Computed values

Within rev-vdW-DF2, rhombohedral Tl2MgO2 (R-3m, #166) is found to have a magnetization M of 0.0 μ_B/atom.
Within r2SCAN, base-centered orthorhombic (BCO) TiNi is found to have a magnetization M of 0.0 μ_B/atom.
hexagonal Tl2Si4O9 (P63/m, #176) was studied in r2SCAN, where its magnetization M equals 0.0 μ_B/atom.
Within r2SCAN+rVV10, rhombohedral Na2CuSbBr6 (R3, #146) is found to have a magnetization M of 0.0 μ_B/atom.
KSnCl3 (R3c) was studied in r2SCAN+rVV10, where its magnetization M equals 0.0 μ_B/atom.
Within r2SCAN, orthorhombic Li2CaGeO4 (Pmn21, #31) is found to have a magnetization M of 0.0 μ_B/atom.
Within r2SCAN, cubic LuCo4In (F-43m, #216) is found to have a magnetization M of 1.1 μ_B/atom. In the lab, it shows a saturation moment per atom of 0.5717 μB (single crystal, 5 K, SQUID magnetometry).
trigonal PtB (P-3m1, #164) was studied in PBEsol, where its magnetization M equals 0.0 μ_B/atom.
monoclinic Rb2PdI6 (C2/m, #12) was studied in r2SCAN+rVV10, where its magnetization M equals 0.0 μ_B/atom.
monoclinic BaBiS2F (P21/m, #11) was studied in r2SCAN+rVV10, where its magnetization M equals 0.0 μ_B/atom.
Within r2SCAN, Li2O2 (P-1) is found to have a magnetization M of 0.0 μ_B/atom.
Within PBE, tetragonal Zr2TcAg (P4/mmm, #123) is found to have a magnetization M of 0.0 μ_B/atom.
Within r2SCAN, YNiH4 (Cmcm) is found to have a magnetization M of 0.0 μ_B/atom.
tetragonal LuOCl (P4/nmm, #129) was studied in HSE06, where its magnetization M equals 0.0 μ_B/atom.
TcN (F-43m) was studied in r2SCAN+rVV10, where its magnetization M equals 0.0 μ_B/atom.
Within r2SCAN+rVV10, monoclinic Si2P4O3F2 (P21, #4) is found to have a magnetization M of 0.0 μ_B/atom.
tetragonal LiLu2Pd3 (P4/mmm, #123) was studied in PBEsol, where its magnetization M equals 0.0 μ_B/atom.
Within r2SCAN+rVV10, trigonal Bi4Br3 (P-31m, #162) is found to have a magnetization M of 0.0 μ_B/atom.
Within r2SCAN+rVV10, RbNaTe (P-62m) is found to have a magnetization M of 0.0 μ_B/atom.
Within r2SCAN, tetragonal LiNiH (P4/mmm, #123) (remark: the magnetic order is undecided) is found to have a magnetization M of 0.0 μ_B/atom.
Within r2SCAN+rVV10, Be2Ru(CN)6 (Immm) is found to have a magnetization M of 0.0 μ_B/atom.
rhombohedral CaThAs2 (R-3m, #166) was studied in r2SCAN+rVV10, where its magnetization M equals 0.0 μ_B/atom.
Within r2SCAN, tetragonal Co4Cu3Be2Al3 (P4/mmm, #123) is found to have a magnetization M of 0.0 μ_B/atom.
orthorhombic K2TiOF4 (Pnma, #62) was studied in r2SCAN+rVV10, where its magnetization M equals 0.0 μ_B/atom.